Calculated properties

1. SiO2 (Cc), Br substituting for O (site 2 of 4), 1 in 24: revPBE0 computed largest energy gap near the Fermi level 3.649 eV, computed ε(lowest unoccupied) − ε(highest occupied) 3.266 eV, total magnetic moment per cell 1 μB, largest local spin magnetic moment μ_spin 0.284 μB; vs expt.: undoped SiO2 (amorphous, fused silica): band gap = 8.9 eV
2. Al3BP3As (Pmm2), C replacing As, substitution level 1/4: DFT (LDA) computed largest energy gap near the Fermi level 0.712 eV, computed ε(lowest unoccupied) − ε(highest occupied) 0.000 eV
3. Sr4SnO6 (R-3c), Ga replacing Sn, substitution level 1/4: DFT-HSE06 computed largest energy gap near the Fermi level 3.972 eV, computed ε(lowest unoccupied) − ε(highest occupied) 0.568 eV, total magnetic moment per cell 1 μB, largest local spin magnetic moment μ_spin 0.162 μB
4. kesterite Cu2ZnGeTe4, Mn replacing Zn, substitution level 1/4: DFT-HSE06 computed largest energy gap near the Fermi level 0.660 eV, computed ε(lowest unoccupied) − ε(highest occupied) 0.660 eV, total magnetic moment per cell 5 μB, largest local spin magnetic moment μ_spin 4.575 μB
5. platinum(II) sulfide (P42/m), I replacing S, substitution level 1/16: DFT-HSE06 computed largest energy gap near the Fermi level 1.067 eV, computed ε(lowest unoccupied) − ε(highest occupied) 0.000 eV; vs expt.: undoped PtS (P42/mmc): optical gap = 0.8 eV (300 K, direct)
6. Ga2Al3N5 (Imm2), Zn substituting for Al (site 2 of 2), 1 in 15: DFT-HSE06 computed largest energy gap near the Fermi level 3.961 eV, computed ε(lowest unoccupied) − ε(highest occupied) 0.000 eV; vs expt.: Al0.6Ga0.4N (alloy, wurtzite, P63mc): band gap = 4.72 eV (film, 295 K, optical transmission)
7. Ge3SiC4 (P-6m2), neutral Si vacancy, 32-atom cell: HSE06+D3(BJ) (remark: doubtful) computed largest energy gap near the Fermi level 0.837 eV
8. HP-bismuth oxide (P31c): r2SCAN+SOC computed largest energy gap near the Fermi level 1.984 eV, computed ε(lowest unoccupied) − ε(highest occupied) 1.984 eV; vs expt.: Bi2O3 (phase not stated): band gap = 2.8 eV (n-type electrode)